We ran PET-OMat-S (machine-learned potential) on Fe7Ni (space group C2/m) (remark: without LO-TO splitting) and found that its maximum zone-center phonon frequency (no LO-TO splitting) is 304 cm-1.
In experiments on LiNbO3 (R3c), the volume is 10.62 Å³/atom (diffraction). We ran MACE-MPA-0+D3(BJ) (machine-learned potential) on LiNbO3 (space group C2/m) and found that its volume is 12.0 Å³ per atom.
When AgCu2Sb (space group P3m1) is calculated with PBEsol, the calculated band gap is 0.00 eV.
We ran PBEsol on BiS (space group Fm-3m) and found that its N(E) within ~0.2 eV of EF is 0.743 states/eV per atom and its average vF is 8.612 10⁵ m/s.
We ran SevenNet-0+D3(BJ) (machine-learned potential) on ZrSiN2O (space group Cc) and found that its GH is 40.40 GPa, its E_Hill is 108.6 GPa, its Poisson's ratio from the Hill-averaged bulk and shear moduli is 0.344, its longitudinal wave velocity of the polycrystalline aggregate is 7.002 km s⁻¹, its polycrystalline transverse sound velocity is 3.414 km s⁻¹ and its θD from the mean sound velocity is 456.5 K.
When Cd2MgS2Se (space group P3m1) is calculated with PBE, the calculated minimum direct band gap is 1.037 eV.
We ran PBE+D3(BJ) on Al2Se3 (space group P-3m1) (+2.4% uniaxial strain along [1-100], other dimensions held) (remark: doubtful: the gap is so narrow that the bands may be inverted) and found that its conduction-band effective mass is 0.27 m_0.
We ran MS2 on NaTl-type NaIn and found that its N(E) within ~0.2 eV of EF is 0.245 states/eV per atom and its average vF is 7.452 10⁵ m/s.
When B2 MgSc (space group Pm-3m) (+2% uniaxial strain along [110], other dimensions held) is calculated with r2SCAN+rVV10, the N(E) within ~0.2 eV of EF is 1.076 states/eV per atom, the average vF is 3.584 10⁵ m/s, the energy relative to the unstrained structure is 3.271 meV/atom and the uniaxial stress (tension positive) is 2.252 GPa.
When RuCoNi2Si8 (space group R3m) is calculated with SevenNet-0 (machine-learned potential), the volume is 13.7 Å³ per atom.
When D0a NbNi3 is calculated with LDA, the N(E) within ~0.2 eV of EF is 0.652 states/eV per atom.
When CuAgO (space group F-43m) is calculated with PBE (remark: doubtful), the N(E) within ~0.2 eV of EF is 0.793 states/eV per atom.
We ran PBE on an atomically thin sheet of MoTe4Br (uniaxially strained in-plane by -1%, normal to a shortest lattice vector) and found that its E_vac − E_CBM is 4.05 eV.
When a sheet of HfS2 (+0.75% biaxial strain in its plane) is calculated with SevenNet-0 (machine-learned potential), the minimum optical phonon frequency ω_min at the Γ point (imaginary modes negative) is 145.1 cm-1.
We ran MACE-MPA-0 (machine-learned potential) on Cu2NiSe3 (space group P-6m2) and found that its volume is 19.7 Å³ per atom.
We ran PBE+D3(BJ) on ordered Ga0.5Al0.5P (space group P-4m2) and found that its volume is 20.5 Å³ per atom.